Simulation summary

compound  symmetry  case  theory  result  experiment
ZrN (zirconium nitride)  Fm3̄m, no. 225  lattice fixed to that of TiN  GGA-PBEsol  density of states within about 0.2 eV of the Fermi energy 0.256 states/eV per atom; mean Fermi velocity ⟨vF⟩ 12.28 10⁵ m/s  -
BInSb₂  R3m, no. 160  P = 3 GPa  r²SCAN  density of states within about 0.2 eV of the Fermi energy 0.178 states/eV per atom; mean Fermi velocity ⟨vF⟩ 4.403 10⁵ m/s  -
TiTa2Nb2Ru5  P4/mmm  +3% biaxial strain in the (001) plane, other dimensions held  GGA-PBE  density of states within about 0.2 eV of the Fermi energy 1.040 states/eV per atom; strain energy Es 40.66 meV/atom; average in-plane stress (tensile positive) 13.31 GPa  -
CrMnSi₂  Pmn2₁, no. 31  -  LDA  density of states within about 0.2 eV of the Fermi energy 0.843 states/eV per atom; spin polarization P close to the Fermi level 57.21 %; largest single-site spin moment (m_max) 0.860 Bohr magnetons  -
Mg2SnHgO4  R3m  on the lattice of Mg2GeHgO4  PBE+D3(BJ)  density of states within about 0.2 eV of the Fermi energy 0.177 states/eV per atom  -
MnP-type zirconium monotelluride  Pnma, no. 62  uniaxial strain ∥ [100]: +0.5%  GGA-PBEsol  density of states within about 0.2 eV of the Fermi energy 0.405 states/eV per atom  -
NbSi₂Ti  Cmmm, no. 65  (001) in-plane biaxial strain of +1.2%  GGA-PBEsol  density of states within about 0.2 eV of the Fermi energy 0.521 states/eV per atom; strain energy Es 2.281 meV/atom; average in-plane stress (tensile positive) 2.353 GPa  -
AsPb  P6̄m2, no. 187  -  TPSS  density of states within about 0.2 eV of the Fermi energy 0.596 states/eV per atom; mean Fermi velocity ⟨vF⟩ 9.211 10⁵ m/s  -
AlInOs₂Sc₄  Pmmm, no. 47  -  GGA-PBE  density of states within about 0.2 eV of the Fermi energy 0.336 states/eV per atom  -
CuFe  P6̄m2, no. 187  -  GGA-PBEsol  density of states within about 0.2 eV of the Fermi energy 0.800 states/eV per atom; mean Fermi velocity ⟨vF⟩ 3.793 10⁵ m/s; spin polarization P close to the Fermi level -32.73 %; largest single-site spin moment (m_max) 2.265 Bohr magnetons  Fe0.5Cu0.5 (alloy, Fm-3m): ordered moment = 2.35 μB (for Fe, low-temperature saturation magnetization)
GeW  P6̄m2, no. 187  -  AM05  density of states within about 0.2 eV of the Fermi energy 0.309 states/eV per atom; mean Fermi velocity ⟨vF⟩ 4.759 10⁵ m/s  -
AgCu₂Sn  P6̄m2, no. 187  (0001) in-plane biaxial strain of -0.8%  LDA  density of states within about 0.2 eV of the Fermi energy 0.422 states/eV per atom; mean Fermi velocity ⟨vF⟩ 9.346 10⁵ m/s; strain energy Es 1.102 meV/atom; average in-plane stress (tensile positive) -1.340 GPa  -
Sb3In2  P-3m1  -  GGA-PBE  density of states within about 0.2 eV of the Fermi energy 0.485 states/eV per atom  -
silicon-II  -  -  LDA  density of states within about 0.2 eV of the Fermi energy 0.350 states/eV per atom; mean Fermi velocity ⟨vF⟩ 12.82 10⁵ m/s  -
Re2SeTe3  P3m1  -  PBE+D3(BJ)  density of states within about 0.2 eV of the Fermi energy 0.880 states/eV per atom; spin polarization P close to the Fermi level 21.93 %; largest single-site spin moment (m_max) 0.553 Bohr magnetons  -
In₃NiPd  P3m1, no. 156  uniaxial strain ∥ [112̄0]: -0.75%  GGA-PBEsol  density of states within about 0.2 eV of the Fermi energy 0.305 states/eV per atom; strain energy Es 0.344 meV/atom; uniaxial normal stress (compression negative) -0.816 GPa  -